Within GLLB-SC, the hafnium titanium sulfide Hf3TiS8 (P2/m, No. 10) (fixed Hf3ZrS8 cell) (remark: doubtful) is found to have an electron band mass of 0.90 m₀.
Within revPBE, PbGeCSi (R3m, No. 160) is found to have a formation energy of 0.3 eV/atom.
Mo4Re intermetallic (C2/m, No. 12) ((001) in-plane biaxial strain of -0.5%) was studied in GGA-PBEsol, where its longest center-to-vertex distance in the Mo coordination polyhedron equals 2.721 Å and its lattice strain perpendicular to the (001) planes equals 0.499 %.
Within PET-OMat-S (machine-learned potential), the niobium vanadium nitride Nb4VN5 (P-6m2, No. 187) ((0001) in-plane biaxial strain of +2%) is found to have a volume of 11 Å^3/atom.
TiTaRu2 intermetallic (Fm-3m, No. 225) (under an applied pressure of 12 GPa) was studied in LDA, where its avg. Fermi velocity v_F equals 3.803 10⁵ m/s.
TlSrWNbO6 (F-43m, No. 216) was studied in r²SCAN, where its volume equals 13 Å^3/atom.
cubic strontium stannate was studied in r²SCAN, where its bulk modulus B equals 167 GPa.
NiAg9Al2 intermetallic (P-3m1, No. 164) (under an applied pressure of 2.5 GPa) was studied in rev-vdW-DF2, where its volume equals 16 Å^3/atom.
the hafnium titanium vanadium nitride HfTi3VN5 (Cm, No. 8) ((100) in-plane biaxial strain of +2%) was studied in MACE-MPA-0 (machine-learned potential), where its volume equals 10 Å^3/atom.
Within rev-vdW-DF2, Heusler Rh2CuSn (Fm-3m, No. 225) is found to have a volume of 15 Å^3/atom. Experimentally, it has a volume of 14.51 Å³/atom (diffraction).
Within GGA-PBE, the cadmium zinc sulfide CdZnS2 (P3m1, No. 156) (under biaxial strain of +4.5% in the (0001) plane, other dimensions fixed) (remark: doubtful) is found to have a total (electronic + ionic) dielectric constant of 12.
CSiO4 (Imm2, No. 44) was studied in r²SCAN, where its electron band mass equals 0.66 m₀.
KFeCl4 (P21/c) (spins ferromagnetic) was studied in r²SCAN, where its formation energy equals -1.5 eV/atom.
the niobium tantalum nitride NbTaN2 (P-6m2, No. 187) was studied in MACE-MPA-0 (machine-learned potential), where its stiffness matrix element C44 equals 124.2 GPa.
Within GGA-PBEsol, the tin germanide SnGe (P6_3mc, No. 186) (under an applied pressure of 1.5 GPa) is found to have a volume of 28 Å^3/atom.
manganese arsenide (MnAs) (P6_3/mmc, No. 194) was studied in LDA, where its total magnetic moment per atom equals 1.1 Bohr magnetons per atom. Experimentally, it has a saturation moment per atom of 1.7 μB (NiAs type, extrapolated to 0 K, magnetization).
Within GGA-PBEsol, the sodium tantalum sulfide NaTaS3 (R3c, No. 161) is found to have a formation energy of -1.0 eV/atom.
Within PBE+U, EuHgSe2 (Pmc21) is found to have a formation energy of -1.3 eV/atom.
the cesium yttrium silver fluoride Cs2YAgF6 (Fm-3m, No. 225) ((110) in-plane biaxial strain of +1.5%) was studied in WC, where its electron band mass equals 0.50 m₀.
YAlO3 (R-3c) (+0.5% biaxial strain in the (0001) plane) was studied in PBE0@PBE, where its calculated E_g equals 7.7 eV.
Within r²SCAN, a two-dimensional crystal of HfTiSiGeTe8 (remark: doubtful) is found to have a conduction band minimum below the vacuum level of 4.1 eV.
Within GGA-PBE, the cadmium zinc oxide CdZn3O4 (Pm, No. 6) is found to have an average of the 4 shortest interatomic distances from the Cd site of 2.192 Å.
Within rSCAN, platinum monogermanide (PtGe) (F-43m, No. 216) is found to have a volume of 22 Å^3/atom. As measured, PtGe (Pnma) has a volume of 16.14 Å³/atom (diffraction).
beta-silicon nitride (P6_3/m, No. 176) (initialized in the P63 phase) was studied in r²SCAN, where its calculated E_g equals 4.9 eV. As measured, Si3N4 (amorphous) has a band gap of 5.0 eV (stoichiometric).